Formula	Space group	System	Functional	Remark	Result	experiment
cubic trilithium antimonide	-	-	GW (G0W0 from LDA)	-	calculated min. direct gap 3.133 eV	Li3Sb (Fm-3m): smallest direct gap = 3.1 eV (film, optical)
Hf4ZrCN4	#160	-	PET-OMat-S (machine-learned potential)	-	lowest Γ-point phonon frequency excluding acoustic modes (imaginary reported as negative) 77.21 cm-1	-
FePtNi3	#107	(001)-plane biaxial strain: +2%	DFT (PBE)	-	cell parameter a 2.671 Å; c lattice constant 17.28 Å; theoretical density 11.50 g/cc; average nearest-neighbor distance 2.527 Å; shortest Fe–neighbor distance in the first coordination shell 2.500 Å; longest Fe bond length in the first coordination shell 2.671 Å	-
Th2Au	#140	-	MACE-MPA-0 (machine-learned potential)	-	lowest Γ-point phonon frequency excluding acoustic modes (imaginary reported as negative) 49.23 cm-1	-
NbSeTe	#186	-	rev-vdW-DF2	-	theoretical density 6.764 g/cc; average nearest-neighbor distance 2.673 Å; cell parameter a 3.556 Å; c lattice constant 13.43 Å; mean Nb-site bond distance (CN = 6) 2.708 Å	-
Ga6AlSb7	#44	under 3 GPa	DFT-LDA	-	effective mass of electrons 0.12 m₀	-
Hf2Ti3N5	#12	uniaxial strain ∥ [001]: +2.25%, transverse dimensions constant	rSCAN	-	average DOS within approximately ±0.2 eV of the Fermi level 0.387 states/eV per atom	-
alpha-elemental boron	#166	uniaxial strain ∥ [1-100]: -3%	DFT (PBEsol)	-	lowest Γ-point phonon frequency excluding acoustic modes (imaginary reported as negative) 485.3 cm-1; mean high-frequency relative permittivity 9.622; directionally averaged long-wavelength refractive index 3.102	unstrained B (beta-rhombohedral, R-3m): electronic permittivity = 8.4 (polycrystal, short-wavelength side of the 21 um absorption band); unstrained B (phase not stated): refractive index = 3.4
Ge3C5	P-43m	-	DFT (r2SCAN)	-	calculated bandgap 1.33 eV	-
MgCdGe2O4	#99	-	hybrid DFT (HSE06)	-	calculated min. direct gap 1.899 eV	-
Ti2GeO6	#21	-	DFT (PBE)	-	lowest Γ-point phonon frequency excluding acoustic modes (imaginary reported as negative) -33.88 cm-1; mean high-frequency relative permittivity 3.238	-
PtCaO2	R-3m	-	DFT (PBEsol)	doubtful	ρλ along the c-axis 6.844 10⁻¹⁶ Ω m²	-
In2SeS	-	free-standing 2D crystal	DFT (PBEsol)	doubtful	VBM depth below vacuum 6.25 eV	-
Y4Pd4AlBi	#83	uniaxial strain ∥ [100]: +1.5%	AM05	-	calculated bandgap 0.00 eV	-
ZnSnN2 (zinc tin nitride)	#166	at the lattice parameters of ZnGeN2	DFT-LDA	-	effective mass of electrons 0.31 m₀	-
B1 germanium carbide	-	-	DFT (PBE)	doubtful: it includes the strain energy of another functional's geometry	formation energy per atom 1.21 eV atom⁻¹	-
Mg2AsI	#160	-	PET-OMat-S+D3(BJ) (machine-learned potential)	without LO-TO splitting	highest phonon wavenumber at q = 0 (without LO–TO splitting) 350 cm-1	-
La2ScAlO6	#87	(001)-plane biaxial strain: +0.8%	DFT (r2SCAN)	-	volume per atom 12.2 A^3/atom	-
PbFI	-	free-standing 2D crystal	DFT (PBEsol)	-	calculated bandgap 2.29 eV	-
FeGa3 (iron trigallide)	#136	(001)-plane biaxial strain: +2%	PET-OMAD-S+D3(BJ) (machine-learned potential)	-	energy relative to the unstrained structure 6.456 meV/atom; half-trace of the in-plane stress tensor (compression negative) 3.414 GPa	-
LaAlO3 (lanthanum aluminium oxide)	#74	-	DFT (r2SCAN)	doubtful	directional harmonic mean hole mass ⟨1/mh*⟩⁻¹ 1.581 m₀	-
Ag2SeP	#166	-	PET-OMat-S (machine-learned potential)	-	c44 33.09 GPa; Voigt-Reuss-Hill Poisson ratio ν_VRH 0.409; polycrystalline longitudinal elastic wave velocity vl 4.022 km s⁻¹; isotropic aggregate VS 1.580 km s⁻¹; Debye temperature from elastic constants 198.7 K	-
Ti3NbCo12	#65	-	PET-OMat-S (machine-learned potential)	-	volume per atom 11.6 A^3/atom	-
TaC (tantalum(IV) carbide)	#194	-	MACE-MPA-0 (machine-learned potential)	without LO-TO splitting	highest phonon wavenumber at q = 0 (without LO–TO splitting) 524 cm-1	-